Simulation summary

crystal, symmetry, case, method, remark, result, lab value
In5N4P, "R3m, no. 160", -, PET-OMat-S (machine-learned potential), -, volume 17.9 Å³ per atom, -
Sr2MgSb2, "Cmc21, no. 36", -, DFT (r2SCAN), without LO-TO splitting, highest zone-center phonon frequency 253 cm⁻¹, -
bismuth oxyselenide (Bi2O2Se), "I4/mmm, no. 139", +0.5% uniaxial strain along [100], DFT (r2SCAN), -, lattice constant c 12.27 Å; density 9.417 g/cm³; mean distance to the nearest neighbour 2.512 Å; shortest distance from O to its first shell of neighbours 2.316 Å; longest distance from O to its first shell of neighbours 2.322 Å; mean transverse strain -0.146 %, "unstrained Bi2O2Se (I4/mmm): a = 3.891, c = 12.21 Å (quoted from Boller 1973)"
Al4NP2As, "R3m, no. 160", -, DFT (PBEsol), without LO-TO splitting, highest zone-center phonon frequency 676 cm⁻¹, -
AgPb2Br5, "C2/c, no. 15", at 0.5 GPa, DFT (r2SCAN), -, volume 29.3 Å³ per atom, AgPb2Br5 (C2/c) at ambient pressure: volume 29.22 Å³/atom (diffraction)
lithium indium telluride (LiInTe2), "P-3m1, no. 164", -, GAM, -, shear modulus (Hill average) 5.35 GPa; Young's modulus (Hill average) 14.95 GPa; elastic constant C11 44.35 GPa; elastic constant C12 25.27 GPa; elastic constant C13 10.79 GPa, -
TlNaCdSnS4, I-4, -, DFT (PBEsol), -, bulk modulus 29 GPa, -
Cu3TaS3Te, "R3m, no. 160", -, hybrid DFT (HSE06), -, calculated smallest direct gap 3.054 eV, -